DFT results

CaPd2Sb in R-3m, No. 166, cell parameters taken from SrPd2Sb by DFT-PBEsol => resistivity from phonons at 300 K (in the basal plane) 19.95 μΩ cm, resistivity from phonons at 300 K (along c) 170.6 μΩ cm, electron-phonon coupling constant λ 0.591, electrons' mean free path at 300 K 5.427 nm
NbAs in P-6m2 by DFT (r2SCAN) (remark: doubtful) => resistivity from phonons at 300 K (in the basal plane) 39.52 μΩ cm, resistivity from phonons at 300 K (along c) 14.82 μΩ cm, electron-phonon coupling constant λ 0.080, electrons' mean free path at 300 K 21.62 nm; vs expt.: NbAs (I41md): resistivity = 35 μΩ cm (single crystal, 300 K, electrical transport)
TiNi5Sb in P4/mmm by DFT (r2SCAN) => resistivity from phonons at 300 K (in the basal plane) 61.04 μΩ cm, resistivity from phonons at 300 K (along c) 111.4 μΩ cm, electron-phonon coupling constant λ 0.447, electrons' mean free path at 300 K 3.994 nm
V4InSiC2 in P-6m2 by DFT (r2SCAN) => resistivity from phonons at 300 K (in the basal plane) 25.57 μΩ cm, resistivity from phonons at 300 K (along c) 92.24 μΩ cm, electron-phonon coupling constant λ 0.332, electrons' mean free path at 300 K 5.237 nm
Zr4C2TeSe in P-6m2, No. 187 by DFT (r2SCAN) => resistivity from phonons at 300 K (in the basal plane) 15.95 μΩ cm, resistivity from phonons at 300 K (along c) 34.55 μΩ cm, electron-phonon coupling constant λ 0.168, electrons' mean free path at 300 K 17.09 nm
MgTaAu2 in P4/mmm, No. 123, cell parameters taken from MgTaIr2 by DFT (r2SCAN) => resistivity from phonons at 300 K (in the basal plane) 12.77 μΩ cm, resistivity from phonons at 300 K (along c) 18.61 μΩ cm, electron-phonon coupling constant λ 0.555, electrons' mean free path at 300 K 6.787 nm
WPt5 in R32 by DFT (r2SCAN) => resistivity from phonons at 300 K (in the basal plane) 41.53 μΩ cm, resistivity from phonons at 300 K (along c) 52.76 μΩ cm, electron-phonon coupling constant λ 0.525, electrons' mean free path at 300 K 3.436 nm
Hf2Sn in I4/mcm, No. 140, cell parameters taken from Hf2Ge by DFT-PBEsol => resistivity from phonons at 300 K (in the basal plane) 26.37 μΩ cm, resistivity from phonons at 300 K (along c) 12.30 μΩ cm, electron-phonon coupling constant λ 0.203, electrons' mean free path at 300 K 13.08 nm
Co2AgSi2 in P4/mbm, No. 127, cell parameters taken from Co2CuSi2 by DFT-PBEsol => resistivity from phonons at 300 K (in the basal plane) 10.61 μΩ cm, resistivity from phonons at 300 K (along c) 10.61 μΩ cm, electron-phonon coupling constant λ 0.108, electrons' mean free path at 300 K 20.55 nm
TiNiSi in P4/nmm, No. 129, cell parameters taken from ZrNiSi by DFT (r2SCAN) => resistivity from phonons at 300 K (in the basal plane) 44.58 μΩ cm, resistivity from phonons at 300 K (along c) 102.1 μΩ cm, electron-phonon coupling constant λ 0.271, electrons' mean free path at 300 K 4.644 nm
ZnLaNi2As2 in P-3m1, No. 164 by DFT (r2SCAN) => resistivity from phonons at 300 K (in the basal plane) 68.20 μΩ cm, resistivity from phonons at 300 K (along c) 83.87 μΩ cm, electron-phonon coupling constant λ 0.744, electrons' mean free path at 300 K 3.024 nm
Ga3NAs2 in P3m1, No. 156, 6 GPa by DFT-PBEsol (remark: doubtful) => resistivity from phonons at 300 K (in the basal plane) 56.84 μΩ cm, resistivity from phonons at 300 K (along c) 133.4 μΩ cm, electron-phonon coupling constant λ 0.183, electrons' mean free path at 300 K 11.94 nm
MgLaPd2Ge2 in P-3m1, No. 164 by DFT-PBEsol (remark: doubtful) => resistivity from phonons at 300 K (in the basal plane) 62.41 μΩ cm, resistivity from phonons at 300 K (along c) 104.8 μΩ cm, electron-phonon coupling constant λ 1.901, electrons' mean free path at 300 K 2.322 nm
LaPd4Zn2 in I4/mmm, No. 139 by DFT (r2SCAN) => resistivity from phonons at 300 K (in the basal plane) 11.88 μΩ cm, resistivity from phonons at 300 K (along c) 17.39 μΩ cm, electron-phonon coupling constant λ 0.307, electrons' mean free path at 300 K 11.11 nm
Y3Si2 in P4/mbm, No. 127 by DFT (r2SCAN) => resistivity from phonons at 300 K (in the basal plane) 87.21 μΩ cm, resistivity from phonons at 300 K (along c) 108.9 μΩ cm, electron-phonon coupling constant λ 0.632, electrons' mean free path at 300 K 2.542 nm
MgRhCu2 in I-4m2, No. 119, cell parameters taken from MgAgCu2 by DFT-PBEsol => resistivity from phonons at 300 K (in the basal plane) 12.77 μΩ cm, resistivity from phonons at 300 K (along c) 11.01 μΩ cm, electron-phonon coupling constant λ 0.249, electrons' mean free path at 300 K 9.181 nm
HfRuGa5 in P4/mmm, No. 123 by DFT (r2SCAN) => resistivity from phonons at 300 K (in the basal plane) 21.53 μΩ cm, resistivity from phonons at 300 K (along c) 31.41 μΩ cm, electron-phonon coupling constant λ 0.582, electrons' mean free path at 300 K 5.461 nm
ZrAgPdAl in I-4m2, No. 119, cell parameters taken from ZrRhPdAl by DFT (r2SCAN) => resistivity from phonons at 300 K (in the basal plane) 32.03 μΩ cm, resistivity from phonons at 300 K (along c) 52.27 μΩ cm, electron-phonon coupling constant λ 0.336, electrons' mean free path at 300 K 6.618 nm
YZn2Al in R-3m, No. 166 by DFT (r2SCAN) => resistivity from phonons at 300 K (in the basal plane) 22.32 μΩ cm, resistivity from phonons at 300 K (along c) 28.38 μΩ cm, electron-phonon coupling constant λ 0.552, electrons' mean free path at 300 K 5.334 nm
W4Mo3 in R3m, No. 160 by DFT (r2SCAN) => resistivity from phonons at 300 K (in the basal plane) 6.102 μΩ cm, resistivity from phonons at 300 K (along c) 6.067 μΩ cm, electron-phonon coupling constant λ 0.318, electrons' mean free path at 300 K 14.96 nm
HfTiIr4Zn2 in P4/mmm by DFT-PBEsol (remark: doubtful) => resistivity from phonons at 300 K (in the basal plane) 13.36 μΩ cm, resistivity from phonons at 300 K (along c) 10.92 μΩ cm, electron-phonon coupling constant λ 0.045, electrons' mean free path at 300 K 59.07 nm
Mg2HfZrCu4 in P4/mmm by DFT (r2SCAN) => resistivity from phonons at 300 K (in the basal plane) 16.35 μΩ cm, resistivity from phonons at 300 K (along c) 16.06 μΩ cm, electron-phonon coupling constant λ 0.291, electrons' mean free path at 300 K 9.002 nm
SrMgSi4 in P6/mmm, No. 191 by DFT-PBEsol => resistivity from phonons at 300 K (in the basal plane) 16.59 μΩ cm, resistivity from phonons at 300 K (along c) 42.79 μΩ cm, electron-phonon coupling constant λ 0.840, electrons' mean free path at 300 K 5.452 nm
Zr2Nb2VN5 in P3m1, on the lattice of Ta2Nb2VN5 by DFT-PBEsol => resistivity from phonons at 300 K (in the basal plane) 19.06 μΩ cm, resistivity from phonons at 300 K (along c) 109.9 μΩ cm, electron-phonon coupling constant λ 0.285, electrons' mean free path at 300 K 8.798 nm